{"compound": "GaLi₂O₄Rh", "space_group": "#164", "method": "GGA-PBE", "volume [Å³ per atom]": 11.7}
{"compound": "orthorhombic Ca₂Si", "method": "SevenNet-0+D3(BJ) (machine-learned potential)", "volume [Å³ per atom]": 26.3}
{"compound": "CaPbF4", "space_group": "R-3m", "method": "SevenNet-l3i5 (machine-learned potential)", "volume [Å³ per atom]": 16.0}
{"compound": "Mo₂S₈VW", "space_group": "#156", "system": "-1.5% (0001) biaxial strain", "method": "PBE+D3(BJ)", "volume [Å³ per atom]": 16.7}
{"compound": "GeSiSn", "space_group": "#156", "system": "uniaxial [112̄0] strain of -3%", "method": "SCAN", "volume [Å³ per atom]": 25.3}
{"compound": "Ga₂PSb", "space_group": "#160", "system": "-0.5% (0001) biaxial strain", "method": "GGA-PBE", "volume [Å³ per atom]": 25.1}
{"compound": "AlInN₂", "space_group": "#156", "system": "+0.8% (0001) biaxial strain", "method": "WC", "volume [Å³ per atom]": 13.2}
{"compound": "Au2BiAsO8", "space_group": "C2", "method": "GGA-PBE", "volume [Å³ per atom]": 17.4}
{"compound": "GaAlP2", "space_group": "R3m", "method": "GGA-PBE", "volume [Å³ per atom]": 20.9}
{"compound": "NbTa₅", "space_group": "#10", "system": "uniaxial [001] strain of -2.4%", "method": "GGA-PBEsol", "volume [Å³ per atom]": 17.5}
{"compound": "C₆Si₅Ta", "space_group": "#156", "method": "PET-OMat-S (machine-learned potential)", "volume [Å³ per atom]": 11.1}
{"compound": "O₃Sc₂", "space_group": "#160", "system": "uniaxial [11̄00] strain of +0.5%", "method": "GGA-PBEsol", "volume [Å³ per atom]": 12.1, "experiment": "unstrained O3Sc2 (Ia-3): volume = 11.92 Å³/atom (diffraction)"}
{"compound": "LiPt₇", "space_group": "#225", "method": "GGA-PBEsol", "volume [Å³ per atom]": 14.6, "experiment": "volume = 14.41 Å³/atom (diffraction)"}
{"compound": "GeSi₂Sn", "space_group": "#157", "system": "-2% (0001) biaxial strain", "method": "r²SCAN", "volume [Å³ per atom]": 23.3}
{"compound": "TaO4", "space_group": "P4/mcc", "method": "GGA-PBEsol", "volume [Å³ per atom]": 10.5}
{"compound": "NbS₆Sn₂", "space_group": "#164", "method": "rev-vdW-DF2", "volume [Å³ per atom]": 21.6}